DFT (r2SCAN) gives delta-LiV2O5 (Cmcm) a cell volume per atom of 12 Å³ per atom. In the lab, LiV2O5 (Cmcm) shows a volume of 12.53 Å³/atom (diffraction).